YLuO3 (space group Pm-3m) by MACE-MPA-0 (machine-learned potential) => volume 14.8 Å³ per atom
Ba3Ti2SnO9 (space group P4/mmm) by LDA (remark: doubtful: it includes the strain energy of another functional's geometry) => formation enthalpy -3.17 eV per atom
Na8Cu3Mn2O10 (space group Cm) by PBE+U => maximum atom-resolved spin moment 3.800 Bohr magnetons
SiGe (space group P3m1), +1% biaxial strain in the (10-10) plane by PBEsol (remark: without LO-TO splitting) => highest Γ-point phonon frequency 471 cm^-1; vs observed: Si0.5Ge0.5 (diamond-type random alloy, Fd-3m): highest zone-centre phonon 490 cm⁻¹ (film, 300 K, Raman scattering)
ordered Ge0.2Si0.8C (space group P3m1) by PBEsol => m_h* (harmonic average over directions) 0.566 mₑ
TaNbO5 (space group I4mm) by PBE => volume 19.0 Å³ per atom
RbCd2AsSe (space group I-4m2) by mBJ => m_h* (harmonic average over directions) 0.174 mₑ
Cd2HgZn3Se6 (space group P3m1) by MACE-MPA-0+D3(BJ) (machine-learned potential) => elastic stiffness constant C44 11.71 GPa
Zn2SSe (space group P-4m2), +2.4% biaxial strain in the (110) plane by PBEsol+U => strain energy 5.674 meV atom⁻¹, half-trace of the in-plane stress tensor (compression negative) 1.980 GPa
CoPtNi2 (space group R3m) by PBE => theoretical density 12.42 g/cm³, average distance from each atom to its closest neighbor 2.511 angstrom, a-axis length 2.624 angstrom, c 24.98 angstrom, average Pt-site bond length (12 nearest neighbors) 2.648 angstrom
ordered Cs0.5Na0.5F (space group R-3m), under biaxial strain of +1.5% in the (0001) plane by PET-OMAD-S+D3(BJ) (machine-learned potential) => volume 18.3 Å³ per atom
TaTi5C4Si2 (space group P-3m1), under +4.5% shear between [1-100] and [11-20] by LDA => average distance from each atom to its closest neighbor 2.168 angstrom, shortest Ta nearest-neighbour distance 2.179 angstrom, distance from Ta to its farthest first-shell neighbor 2.213 angstrom
tetragonal perovskite PbTiO3 by PBE (remark: doubtful: it relaxed to a cell whose proportions differ from the given one's by over 8%) => formation enthalpy -2.33 eV per atom; vs observed: formation enthalpy -286.5 kcal/mol, or -2.485 eV/atom (distorted CaTiO3 type, 298 K)
Hf2ZrSnO8 (space group R3m) by r2SCAN => formation enthalpy -3.18 eV per atom
Ni2Al5 (space group P63/mmc) by SevenNet-l3i5 (machine-learned potential) (remark: without LO-TO splitting) => highest Γ-point phonon frequency 431 cm^-1
fcc Ti by PBEsol => elastic stiffness constant C44 61.45 GPa
ordered Sn0.25Ge0.75 (space group P-4m2) by LDA => elastic stiffness constant C33 105.8 GPa, elastic stiffness constant C44 52.91 GPa, ν_H 0.220, Vickers hardness H_V from an empirical formula 6.506 GPa, longitudinal wave velocity of the polycrystalline aggregate 4.588 km/s, polycrystalline transverse sound velocity 2.749 km/s
Ga4B2N3P3 (space group P3m1), at 6 GPa by LDA => N(E) within ~0.4 eV of E_F 0.141 states/eV per atom
CuFe (space group P-6m2) by SCAN => N(E) within ~0.2 eV of E_F 0.610 states/eV per atom, mean Fermi speed 4.618 10⁵ m/s, spin polarisation near the Fermi level -51.26 %, maximum atom-resolved spin moment 2.768 Bohr magnetons; vs observed: Fe0.5Cu0.5 (alloy, Fm-3m): ordered moment 2.35 μB (for Fe, low-temperature saturation magnetization)
TmNdV4Fe13 (space group R3m) by PBE => volume 13.6 Å³ per atom
ordered Sc0.5Al0.5N (space group P4/mmm), in the ScGaN2 lattice by MACE-MPA-0 (machine-learned potential) => lowest zone-centre optic mode frequency (negative when imaginary) -105.4 cm^-1
MoReS2Se2, sheet by LDA+SOC => N(E) within ~0.2 eV of E_F 0.520 states/eV per atom
ordered In0.5Sc0.5N (space group P3m1), P = 12 GPa by GLLB-SC => computed direct band gap 1.978 eV
ordered In0.5Ga0.5AlO3 (space group Cm) by HSE06@PBE => computed band gap 3.86 eV